Computed values

Compound	Space group	Case	Theory	Remark	Result	measured
Se2S	P21	-3.6% biaxial strain in the (001) plane	r²SCAN+D3(BJ)	doubtful: it relaxed to a cell whose proportions differ from the given one's by over 8%	reciprocal of the direction-averaged inverse hole effective mass 0.804 m_0; energy relative to the unstrained structure 6.207 meV/atom; mean in-plane stress σ_∥ (positive = tensile) -1.051 GPa	-
ZrTiCo₂	Fm3̄m	-1.6% (111) biaxial strain	EAM (force field)	-	energy relative to the unstrained structure 6.519 meV/atom; mean in-plane stress σ_∥ (positive = tensile) -4.392 GPa	-
La₂Cu₂PbSn	P6̄m2	+1.6% (0001) biaxial strain	r²SCAN+D3(BJ)	-	V/N 25.4 Å^3/atom	-
Mn₃Cu₃Se₈	R3̄m	uud spin arrangement	HISS	-	max. atomic spin moment m_s 3.703 Bohr magnetons	-
Ag₃Al₅	Cm	-	PBEsol	-	V/N 16.2 Å^3/atom	-
Ba2In2O5	Ima2	+1% biaxial strain in the (001) plane	r2SCAN	-	cell length a 16.88 angstrom; b 6.208 angstrom; unit-cell parameter c 5.939 angstrom; volumetric mass density 6.237 g/cm3; average distance from each atom to its closest neighbor 2.225 angstrom; minimum distance from O to its nearest neighbors 2.056 angstrom	Ba2In2O5 (Ima2): a = 16.754, b = 6.105, c = 5.973 Å (diffraction, on the paper's own axes)
Zr₃Rh₂Ga₄	P6̄	P = 16 GPa	r2SCAN	-	DOS within ~0.2 eV of E_F 0.276 states/eV per atom	-
CsZnP	P6̄m2	-	PBEsol	-	θ_D from elastic constants 254.8 K	-
MgCd₃Hf₄N₈	C2	-	r2SCAN	-	V/N 15.1 Å^3/atom	-
AmS₂	P2₁/m	-	MS1	not the ground state	DOS within ~0.4 eV of E_F 1.560 states/eV per atom; max. atomic spin moment m_s 6.127 Bohr magnetons	-
Cu₈In₃Sn	R3m	-	HSE03	-	DOS within ~0.4 eV of E_F 0.203 states/eV per atom	-
TiVN2	C2/m	-	r2SCAN	-	cell length a 9.727 angstrom; b 2.949 angstrom; unit-cell parameter c 5.191 angstrom; volumetric mass density 5.753 g/cm3; average distance from each atom to its closest neighbor 2.026 angstrom; β (conventional cell) 100.4 degrees	-